| Crystal | Symmetry | Functional | Theoretical band gap [eV] | observed |
|---|---|---|---|---|
| La$_3$CuSiSe$_7$ | P6$_3$, no. 173 | HSE | 2.27 | - |
| MgTi$_3$N$_4$ | Cmmm, no. 65 | HSE | 0.00 | - |
| Pa$_2$AsON | P3m1, no. 156 | HSE | 0.15 | - |
| PtSn$_3$S$_8$ | R-3m, no. 166 | HSE | 1.86 | - |
| orthorhombic bismuth triborate | - | GW (G0W0@r²SCAN) | 6.09 | BiB3O6 (C2): band gap = 4.55 eV (single crystal) |
| InGa$_5$As$_4$ | R3m, no. 160 | HSE | 0.00 | - |
| Na$_8$Sb$_2$Se | Immm, no. 71 | HSE | 0.92 | - |
| MgFeRhO$_4$ | P4$_1$22, no. 91 | r²SCAN+U | 1.50 | - |
| NaVWO$_6$ | Cm, no. 8 | r²SCAN | 3.26 | - |
| Sr3CaGa | P42/mnm | r²SCAN | 0.00 | - |
| NaCuHfSe3 | Pnma | HSE | 1.13 | NaCuHfSe3 (P21/m): band gap = 1.3 eV (powder, diffuse reflectance) |
| AuAl$_7$ | Fm-3m, no. 225 | r²SCAN | 0.00 | - |
| Cs$_2$Pb(SeO$_3$)$_2$ | R-3m, no. 166 | HSE | 4.29 | - |
| KNaMoO4 | P21/m | HSE | 6.02 | - |
| BaNbO(IO$_3$)$_5$ | Cc, no. 9 | r²SCAN | 3.34 | band gap = 3.64 eV |
| CrMn$_3$Co$_4$ | I4/mmm, no. 139 | r²SCAN | 0.00 | - |